DFT results

formula, symmetry, experiment, method, remark, result
Li2Mn3CuP3, Imm2, -, r2SCAN, -, largest atomic moment 3.92 μB; magnetisation 0.00 T; lead of parallel spins over the best other order -275 meV per magnetic atom
Fe5Br2Cl10, P2/m, -, r²SCAN+U+rVV10, the magnetic order is undecided, largest atomic moment 4.05 μB; magnetisation 0.65 T; lead of parallel spins over the best other order 11 meV per magnetic atom
Co3Pd, P6_3/mmc, -, r2SCAN, -, largest atomic moment 2.05 μB; magnetisation 1.46 T; size of the spin polarisation at Fermi level 38 %; lead of parallel spins over the best other order 95 meV per magnetic atom
L12 CoNi3, Pm-3m, "CoNi3 (alloy, Fm-3m): ordered moment 1.9 μB (for Co, neutron diffuse scattering); CoNi3 (Fm-3m): saturation moment per atom 0.9 μB (extrapolated to 0 K and infinite field, magnetic induction)", r2SCAN, -, largest atomic moment 1.95 μB; magnetisation 1.12 T; size of the spin polarisation at Fermi level 77 %
MnCrVS3, Cc, -, r2SCAN, -, largest atomic moment 4.19 μB; magnetisation 0.00 T; lead of parallel spins over the best other order -178 meV per magnetic atom
FeSnSe2, P4/nmm, -, PBE, -, largest atomic moment 2.69 μB; magnetisation 0.00 T; size of the spin polarisation at Fermi level 0.0 %; lead of parallel spins over the best other order -315 meV per magnetic atom
Rb4Tl4BaO5, I4/m, -, r²SCAN+rVV10, the magnetic order is undecided, largest atomic moment 0.06 μB; magnetisation 0.00 T; size of the spin polarisation at Fermi level 30 %; lead of parallel spins over the best other order 0.9 meV per magnetic atom
EuBiO4, P2/c, -, r²SCAN+rVV10, -, largest atomic moment 5.94 μB; magnetisation 0.00 T; lead of parallel spins over the best other order -2 meV per magnetic atom